Formula  Space group  Case  Theory  Volume [Å³ per atom]  measured
rhombohedral Lu2ZrB6  R-3m, No. 166  -  GGA-PBEsol  10.6  -
cubic NbMo  Pm-3m, No. 221  SL with (m, n) = (1, 1)  GGA-PBEsol  16.3  -
wurtzite CdSe  P63mc  at 0.5 GPa  AM05  28.1  CdSe (P63mc) at ambient pressure: volume = 28.05 Å³/atom (diffraction)
C15 HfZn2  -  -  PET-MAD-S 1.6 (machine-learned potential)  15.9  volume = 16.34 Å³/atom (diffraction)